First-principles data

Within DFT (PBEsol), BaLuTe2Cl (P4/mmm) is found to have a m$_{h}$* (harmonic average over directions) of 0.332 m0, a shear modulus (VRH average) of 22.92 GPa, an E$_{VRH}$ of 58.43 GPa, a stiffness matrix element C11 of 92.30 GPa and a stiffness matrix element C12 of 21.99 GPa.
Within MS-B86bl, FeSi2 (Fm-3m) (+1.5% biaxial strain in the (111) plane) is found to have a theoretical E$_{gap}$ of 0.0 eV. As measured, unstrained FeSi2 (β, orthorhombic, Cmce) has a band gap of 0.87 eV (298 K, direct).
Within PBEsol+D3(BJ), GePBr (P63mc) (at 1 GPa) is found to have a mean atomic volume of 21 Å³ per atom.
Within DFT (PBEsol), tetragonal Hg$_{2}$ZrSb (I$\bar{4}$m2) is found to have an electronic density of states near the Fermi level (within about 0.2 eV) of 0.512 states/eV per atom, an average Fermi velocity of 4.511 10⁵ m/s, a shear modulus (VRH average) of 35.05 GPa, an E$_{VRH}$ of 93.92 GPa, a stiffness matrix element C11 of 131.6 GPa and a stiffness matrix element C12 of 94.69 GPa.
triclinic GaAlZn$_{2}$Ag$_{2}$S$_{6}$ (P1) was studied in PET-OMAD-S+D3(BJ) (machine-learned potential) (remark: without LO-TO splitting), where its top zone-centre optical mode equals 481 1/cm.
rhombohedral MnSe (R$\bar{3}$m) was studied in r2SCAN meta-GGA, where its mean atomic volume equals 20 Å³ per atom. Experimentally, MnSe (P63mc) has a volume of 24.70 Å³/atom (diffraction).
Li2AuTaSe2S2 (Fmm2) was studied in DFT (PBEsol), where its mean atomic volume equals 23 Å³ per atom.
orthorhombic NbBiO$_{4}$ (Cmc2$_{1}$) (+1% axial strain in the [010] direction) was studied in DFT (PBEsol), where its mean atomic volume equals 14 Å³ per atom. When unstrained NbBiO4 (P-1) is measured, the volume is 13.55 Å³/atom (diffraction).
Within rVV10, tetragonal CdSn$_{2}$S$_{3}$ (I4/mmm) (I4mm ordering) is found to have an electronic density of states near the Fermi level (within about 0.4 eV) of 0.082 states/eV per atom.
Within PET-OMat-S (machine-learned potential), tetragonal Ni$_{2}$TaCd (P4/mmm) is found to have a mean atomic volume of 15 Å³ per atom.
Within SevenNet-0 (machine-learned potential), tetragonal PrSCl (P4/nmm) is found to have a mean atomic volume of 23 Å³ per atom.
TiAl3-type InPd$_{3}$ (-2% equibiaxial strain in (001)) was studied in MS-B86bl, where its electronic density of states near the Fermi level (within about 0.2 eV) equals 0.551 states/eV per atom, its average Fermi velocity equals 5.163 10⁵ m/s, its energy difference ΔE with respect to the unstrained lattice equals 5.248 meV/atom and its ⟨σ$_{∥}$⟩ (tension positive) equals -2.477 GPa.
Within DFT (PBEsol), orthorhombic ZnSiP$_{2}$ (Pna2$_{1}$) is found to have a median optical transition energy of 4.281 eV.
Within LAK, tetragonal GaNiSe$_{2}$ (P$\bar{4}$m2) (under an applied pressure of 3 GPa) is found to have an electronic density of states near the Fermi level (within about 0.2 eV) of 0.658 states/eV per atom and an average Fermi velocity of 2.918 10⁵ m/s.
tetragonal Mn$_{4}$MgSe$_{2}$Te$_{3}$ (I$\bar{4}$m2) (ferromagnetic (100) planes stacked antiferromagnetically) was studied in HSE06 hybrid DFT, where its maximum atom-resolved spin moment equals 4.485 Bohr magnetons.
Within DFT (PBEsol), rhombohedral Pb$_{3}$Cd$_{2}$S$_{3}$Se$_{2}$ (R$\bar{3}$m) is found to have a mean atomic volume of 24 Å³ per atom.
In4SiO8 (C2/m) (on the lattice of Y4SiO8) was studied in mBJ (remark: doubtful), where its m$_{h}$* (harmonic average over directions) equals 5.451 m0.
Within r2SCAN+rVV10, Hf2SnV2S10 (P-3m1) is found to have a net magnetization of 0.1 μB per atom.
Within GW (G0W0 from r2SCAN), rhombohedral PtCdLa$_{2}$O$_{6}$ (R$\bar{3}$) is found to have a theoretical E$_{gap}$ of 3.5 eV.
Within r2SCAN meta-GGA, K2Li4UO6 (P-3m1) (remark: doubtful) is found to have an average electron effective mass of 6.61 m0.
Ag7Au (C2/m) was studied in DFT (PBEsol), where its mean atomic volume equals 17 Å³ per atom.
Within HSE06 hybrid DFT, hexagonal NbS (P6$_{3}$/mmc) (wurtzite-type initial configuration) is found to have a theoretical E$_{gap}$ of 0.0 eV.
Within PET-MAD-S 1.6 (machine-learned potential), monoclinic Mg$_{6}$S$_{2}$Se$_{3}$Te (Pm) is found to have a ΔH$_{f}$ of -1.5 eV/atom.
Within AM05, monoclinic Pt$_{2}$K$_{4}$Te$_{3}$Se (Cm) (-0.8% equibiaxial strain in (100)) is found to have a m$_{h}$* (harmonic average over directions) of 1.466 m0.
Within HSE12, tetragonal GaPb$_{2}$NaO$_{4}$ (I$\bar{4}$2m) is found to have a theoretical direct band gap of 2.361 eV.
Within HSEsol, rhombohedral CdPbSTe (R3m) (+3% equibiaxial strain in (0001)) is found to have a theoretical E$_{gap}$ of 0.6 eV.
Within SCAN, beta-HfBaP$_{2}$O$_{8}$ is found to have a ΔH$_{f}$ of -3.2 eV/atom.
ZrAgSn (Pnma) was studied in PET-OMAD-S (machine-learned potential), where its ΔH$_{f}$ equals -0.4 eV/atom.
rhombohedral PSe$_{2}$ (R$\bar{3}$m) was studied in r2SCAN+D3(BJ), where its mean atomic volume equals 21 Å³ per atom.
trigonal WTiS$_{2}$Se$_{2}$ (P$\bar{3}$m1) was studied in OFR2, where its theoretical E$_{gap}$ equals 0.0 eV.
trigonal Zn$_{5}$Hg$_{3}$S$_{6}$Te$_{2}$ (P3m1) was studied in revPBE0, where its mean atomic volume equals 25 Å³ per atom.
Within MACE-MPA-0 (machine-learned potential), tetragonal Pd$_{4}$Pt$_{2}$ZrHf (P4/mmm) (+0.8% equibiaxial strain in (110)) is found to have an energy difference ΔE with respect to the unstrained lattice of 2.072 meV/atom and a ⟨σ$_{∥}$⟩ (tension positive) of 2.503 GPa.